* Sn2S3Se (space group P3m1): PBE+D3(BJ) volume 23 Å³/atom
* trigonal AlWN2 (space group P-3m1, no. 164): vdW-DF-C09 volume 9 Å³/atom
* B2 TaRu: optB86b-vdW volume 16 Å³/atom; vs experimental value: volume 16.19 Å³/atom (diffraction)
* Mg2HfSiO6 (space group R3): GGA-PBE volume 10 Å³/atom
* tetragonal In2TiMoO6 (space group P4/mmm, no. 123): MACE-MPA-0 (machine-learned potential) volume 13 Å³/atom
* monoclinic ordered WS1.75Se0.25 (space group Pm, no. 6): DFT-LDA volume 17 Å³/atom
* Cs2SnGeCl6 (space group P4/mmm): GGA-PBEsol volume 31 Å³/atom
* RuSe2 (space group Pnnm): GGA-PBE volume 19 Å³/atom; vs experimental value: RuSe2 (Pa-3): volume 17.41 Å³/atom (diffraction)
* hexagonal cadmium telluride (space group P63mc, no. 186): WC volume 34 Å³/atom; vs experimental value: CdTe (F-43m): volume 34.01 Å³/atom (diffraction)
* rhombohedral Li2CuAlAs2 (space group R3m, no. 160), at a pressure of 10 GPa: GGA-PBEsol volume 15 Å³/atom
* In5GaSb6 (space group C2/m): GGA-PBE volume 28 Å³/atom
* Al2B4N5P (space group Cm): rVV10 volume 12 Å³/atom